r2SCAN, for its lowest face run on monoclinic ZrSc2Te4 (C2/m) finished: specific surface energy = 0.22 J/m2, work function = 3.98 eV
r²SCAN run on cubic Al2Mo3N (P4132) finished: heat of formation = -0.32 eV/atom
r²SCAN run on trigonal In24MnSi23O72 (P312) (remark: the magnetic order is undecided) finished: total magnetic moment per atom = 0.03 μ_B/atom
r2SCAN+rVV10 run on Pb2CdO2Br2 (C2/m) finished: K0 = 35 GPa
r²SCAN run on Nb2CuAl3 (R-3m) finished: theoretical density = 6.06 g/cm^3, formation energy with respect to competing phases = -78 meV/atom, cohesive energy (E_coh) = 5.07 eV/atom, Fermi-level density of states = 0.10 per eV per atom
r²SCAN run on monoclinic PtLaO3 (P21/c) finished: K0 = 153 GPa
r2SCAN+U run on orthorhombic VRb2O3 (Cmce) finished: theoretical density = 3.84 g/cm^3, formation energy with respect to competing phases = 53 meV/atom
r²SCAN run on orthorhombic Sc2YSi4 (Cmcm) finished: cell volume per atom = 18.4 Å³ per atom
r²SCAN run on tetragonal Pt7TiCa2As3 (I-4m2) finished: heat of formation = -0.91 eV/atom
RPBE run on rhombohedral Ir3Te8(10-11) slab (R-3) finished: OH adsorption energy using the revised PBE functional of Hammer, Hansen and Nørskov = 0.52 eV, OOH adsorption energy using the revised PBE functional of Hammer, Hansen and Nørskov = 3.73 eV, RPBE adsorption energy difference (OH minus OOH) = -3.207 eV
r²SCAN run on tetragonal Pd6LiAs (P4/mmm) finished: shear elastic modulus = 32 GPa, modulus of elasticity = 89 GPa
r²SCAN run on hexagonal SnY4N3 (P63/mmc) finished: cell volume per atom = 17.6 Å³ per atom
HSE06 run on Cd4ZnTe5 (I-4) finished: calculated electronic band gap = 1.68 eV [lab value: Cd0.8Zn0.2Te (alloy, F-43m): optical gap 1.57 eV (300 K, transmission cut-on energy, optical transmission)]
r²SCAN run on SrMg8Zn4 (I4/mmm), (310) surface finished: workfunction = 3.60 eV
r²SCAN run on orthorhombic AlZr2Si2(121) slab (Immm), slab: large finished: DFT-r2SCAN adsorption energy of atomic oxygen = -1.521 eV
r²SCAN run on monoclinic lithium magnesium germanate (Li2MgGeO4) (Pc) finished: theoretical density = 3.34 g/cm^3, formation energy with respect to competing phases = -9 meV/atom, cohesive energy (E_coh) = 4.85 eV/atom
r²SCAN run on monoclinic Cu3LaSi2 (C2/m) finished: total magnetic moment per atom = 0.00 μ_B/atom
a learned potential run on tetragonal TaHfN (P4/nmm), pair: Hf Ta finished: lowest two-atom swap energy from a machine-learned potential (MLIP-relaxed cells, no DFT relaxation) = 1.72 eV, MLIP energy of the most stable alternative ordering relative to the crystal (smallest cells, or any cell if clearly below the crystal, relaxed with the MLIP but not DFT) = 234 meV/atom
r²SCAN run on rhombohedral NbBa3NaO6 (R-3c) finished: cell volume per atom = 16.6 Å³ per atom
r2SCAN+rVV10 run on tetragonal Sn4CaTe5(110) slab (I4/mmm) finished: surface energy γ = 0.33 J/m2
r²SCAN run on orthorhombic HgAg2GeSe2S2(230) slab (Pmn21) (remark: perhaps lowered by a distortion) finished: surface energy γ = 0.23 J/m2
r2SCAN+rVV10 run on orthorhombic ZnCd2S3(100) slab (Imm2) finished: CBM depth below vacuum (semi-local functional) = 4.51 eV, semilocal ionization energy = 6.26 eV
HSE06, as a correction to r2SCAN+rVV10 run on cubic indium monophosphide(110) slab (F-43m) finished: IP (HSE06) = 5.56 eV, EA (HSE06, most stable surface) = 3.96 eV [lab value: ionisation energy 5.69 eV ((110) face, photothreshold), electron affinity 4.4 eV ((110) face, derived from the photoelectric threshold)]
r2SCAN+rVV10 run on hexagonal TaInS2 (P-6m2), V_In[0] finished: change in net spin moment caused by a single vacancy = 0.00 μB
DD-RSH-CAM with spin-orbit coupling run on Ag3AsS4 (Pmn21) finished: calculated DD-RSH-CAM direct–fundamental gap difference Eg,dir − Eg = 0.04 eV
r²SCAN run on B2 GaCo(110) slab (remark: on (110), next to Co) finished: r2SCAN H2O* dissociation barrier = 1.07 eV, r2SCAN E_act for surface dissociation of H2O (gas-phase initial state) = 0.74 eV, TS energy for H2O bond scission calculated with the r2SCAN meta-GGA = 0.742 eV
an optimally tuned hybrid (PBE-based, with a spin-orbit correction) run on BiGaO3 (Pcca) finished: calculated Eg,dir − Eg,fund (OT hybrid functional) = 0.05 eV
r²SCAN run on orthorhombic RhNiSr2 (Amm2), V_Sr[0], Sr-rich chemical potentials finished: defect formation energy = 2.32 eV
HSE06 run on tetragonal ordered Mg0.5Zn0.5GeP2 (I-4) finished: cell volume per atom = 21.1 Å³ per atom
r2SCANh run on Sc17Ir6SbO36 (P1) finished: calculated Eg^SOC = 3.10 eV, theoretical density = 6.15 g/cm^3, formation energy with respect to competing phases = 91 meV/atom
HSE06 run on monoclinic Ga2Ge2O7 (C2/c) finished: calculated electronic band gap = 4.79 eV
HSEsol run on monoclinic Cd8GeSi8Sb14O (C2), treated as non-magnetic finished: theoretical density = 5.32 g/cm^3